DFT results

When La₅Ge₃ (#193) is calculated with BEEF-vdW, the spin moment of La is 0.00 μB. We ran HSE06 hybrid DFT on CuHg(SeO3)2 (P21/c) (remark: in its own antiferromagnetic order) and found that its magnetic moment is 0.00 μB/atom. We ran revPBE on Sr(NO₃)₂ (#205) and found that its formation energy is -0.96 eV/atom. Experimentally, it has a formation enthalpy of -233.8 kcal/mol (298 K). We ran RPBE on CrC₆O₆ (#62) (remark: it relaxed far from the starting structure) and found that its volume is 22.1 Å³/atom. Measurements on it find a volume of 15.90 Å³/atom (diffraction). We ran B3LYP on rock-salt MnO (r2SCAN+U relaxed structure) and found that its calculated least direct gap is 4.01 eV. We ran RPBE on barite-type PbSO₄ and found that its lattice constant a is 9.018 Å, its lattice constant b is 5.757 Å and its lattice constant c is 7.352 Å. As measured, it has a = 8.48 Å (synchrotron powder XRD, on the paper's own axes). We ran RPBE on calcite-type FeCO₃ and found that its spin moment of Fe is 3.38 μB. In the lab, it shows an ordered moment of 5 μB (calcite type, for Fe, neutron diffraction). We ran revPBE on B3 BeTe and found that its electronic permittivity is 7.33. When it is measured, the electronic permittivity is 7 (zinc blende, 298 K, infrared reflection). When BiMn₂O₅ (#55) is calculated with vdW-DF-cx (remark: in its own antiferromagnetic order), the magnetic moment is 0.00 μB/atom. We ran DFT (PBE) on trirutile ZnTa₂O₆ and found that its volume is 11.8 Å³/atom. In experiments on ZnTa2O6 (Pbcn), the volume is 11.32 Å³/atom (diffraction). We ran vdW-DF-cx on LiCa₃OsO₆ (#167) and found that its lattice constant a is 9.203 Å and its lattice constant c is 10.723 Å. Experiment gives it a = 9.274, c = 10.78 Å (290 K, diffraction). When Y₅Sn₃ (#193) is calculated with r2SCAN+rVV10, corrected for spin-orbit coupling, the formation energy is -0.90 eV/atom. When Y5Sn3 (P63/mcm) is measured, the formation enthalpy is -582.4 kJ/mol (calorimetry). We ran revPBE+D3 on MnP-type IrSi (#62) and found that its formation energy is -0.79 eV/atom. Experiment gives it a formation enthalpy of -128 kJ/mol (298 K). When α-Li2IrO3 (C2/m) is calculated with BLYP (remark: without LO-TO splitting), the highest zone-center phonon is 629 cm-1. When it is measured, the highest zone-centre phonon is 640 cm⁻¹ (powder, micro-Raman). We ran rVV10 on Cs₂MgGe₃Se₈ (#19) and found that its volume is 31.4 Å³/atom. When it is measured, the volume is 30.95 Å³/atom (293 K, diffraction). We ran G0W0 from r2SCAN on columbite CaNb₂O₆ (at the r²SCAN equilibrium geometry) and found that its calculated least direct gap is 5.89 eV. We ran r2SCAN+D3 on CeSn₃ (#221) and found that its volume is 25.8 Å³/atom. As measured, it has a volume of 26.14 Å³/atom (diffraction). When NaYbP₂S₆ (#2) is calculated with revPBE+D3, the magnetic moment is 0.09 μB/atom. We ran PET-OMat (a learned potential that was trained on PBE), at its own relaxed structure and not DFT's on γ-CuTi-type ZrAg and found that its formation energy is -0.14 eV/atom. We ran revTPSS on Ca₂N (#166) and found that its isotropic shear modulus is 15.9 GPa, its isotropic Young's modulus is 41.5 GPa, its isotropic Poisson's ratio is 0.304, its elastic constant C11 is 104 GPa, its elastic constant C12 is 27.9 GPa and its elastic constant C13 is 5.6 GPa. We ran PBE+D3 on Pb₂(VO)₃(SeO₃)₅ (#62) (remark: D3 may have made this false) and found that its calculated band gap is 1.16 eV. As measured, Pb2(VO)3(SeO3)5 (orthorhombic) has a band gap of 3.14 eV. When orthorhombic EuF₃ is calculated with HSEsol, the magnetic moment is 1.50 μB/atom. When DyNiSb (F-43m) is calculated with AM05, the volume is 20.4 Å³/atom. Experiment gives it a volume of 20.92 Å³/atom (diffraction). When α-Ta₂C is calculated with DFT (PBE), the volume is 14.0 Å³/atom. In the lab, it shows a volume of 13.77 Å³/atom (293 K, diffraction).